First-principles data

bcc iron (#229), -2% equibiaxial strain in (001) / PBE / total magnetic moment per atom: 2.16 μ_B/atom [experiment: unstrained Fe (α, bcc, Im-3m): saturation moment per atom = 2.216 μB]
KH2N (I-4), at 2 GPa / r2SCAN / average volume per atom: 16.1 Å^3/atom [experiment: KH2N (P21/m) at ambient pressure: volume = 13.86 Å³/atom (diffraction)]
Cu2Ni3Co3 (#25), +1% equibiaxial strain in (100) / PBEsol / longest Cu bond length in the first coordination shell: 2.542 angstrom / out-of-plane strain normal to (100): -0.648 %
ordered Al0.75Ga0.25As (#215), (111) plane strained biaxially by -2.25%, remaining dimensions unchanged / GW (G0W0 from PBEsol) / computed minimum direct band gap: 1.692 eV [experiment: unstrained Al0.75Ga0.25As (alloy, F-43m): smallest direct gap = 2.42 eV (300 K, Schottky barrier photoresponse)]
AlNiCu (I4mm) / PBEsol / theoretical density: 7.048 g/cm³ / mean nearest-neighbour (NN) spacing: 2.454 angstrom / lattice parameter along the a axis: 2.914 angstrom / lattice constant c: 8.280 angstrom / average Al-site bond length (12 nearest neighbors): 2.597 angstrom
ordered Ta0.75Nb0.25Co2 (#160), -1.5% equibiaxial strain in (0001) / PBE / density of electronic states g(E) within roughly 0.4 eV on either side of the Fermi level: 1.453 states/eV per atom / DOS spin polarization near EF: -9.33 % / largest single-site spin moment (m_max): 0.327 μ_B / ⟨σ∥⟩ (tension positive): -7.493 GPa
InAgSTe (#9), P1 ordered phase, 67% dissimilar pairs / PBE / theoretical density: 5.339 g/cm³ / mean nearest-neighbour (NN) spacing: 2.612 angstrom
AlCo2Y2As (#99) / PBE (remark: doubtful) / lattice constant c: 6.668 angstrom
BaVSe3 (P63/mmc), spins ferromagnetic / LDA / density of electronic states g(E) within roughly 0.2 eV on either side of the Fermi level: 0.841 states/eV per atom / DOS spin polarization near EF: 68.35 % / largest single-site spin moment (m_max): 0.846 μ_B
NaCl-type sodium bromide, +2% [001] uniaxial strain / PBE (remark: without LO-TO splitting) / ω_max(Γ): 132 1/cm [experiment: NaBr (Fm-3m): highest zone-centre phonon = 135 cm⁻¹ (film, far-infrared transmission)]
LuVS4 (I41/amd) / PET-OMat-S+D3(BJ) (machine-learned potential) / VRH shear modulus G: 22.75 GPa / E_Hill: 61.28 GPa / elastic constant C11: 124.9 GPa / elastic constant C12: 24.12 GPa / elastic constant C13: 44.55 GPa / elastic constant C33: 126.8 GPa
VCrCl6, sheet, +1.5% biaxial strain in its plane / PBEsol / largest single-site spin moment (m_max): 2.871 μ_B / strain energy per atom: 1.871 meV atom⁻¹ / mean in-plane stress (σxx + σyy)/2 (negative in compression): 0.621 N/m
B2 nickel monoaluminide, -0.5% equibiaxial strain in (001) / PBE / theoretical density: 5.888 g/cm³ / mean nearest-neighbour (NN) spacing: 2.504 angstrom / shortest bond length from Al to its first coordination sphere: 2.504 angstrom / longest Al bond length in the first coordination shell: 2.504 angstrom / out-of-plane strain normal to (001): 0.795 % [experiment: unstrained NiAl (Pm-3m): density = 5.86 g/cm³]
NbMo3 (Cmmm), -1% uniaxial strain along [010] / optB88-vdW / density of electronic states g(E) within roughly 0.2 eV on either side of the Fermi level: 0.534 states/eV per atom / ⟨vF⟩: 7.017 10⁵ m/s / strain energy per atom: 1.354 meV atom⁻¹ / uniaxial tensile stress (negative in compression): -2.690 GPa
platinum digermanide (#64), using the NiGe2 cell parameters / LDA / density of electronic states g(E) within roughly 0.4 eV on either side of the Fermi level: 0.284 states/eV per atom
Ta5TiC3Si3 (Cm) / PBEsol / density of electronic states g(E) within roughly 0.4 eV on either side of the Fermi level: 0.426 states/eV per atom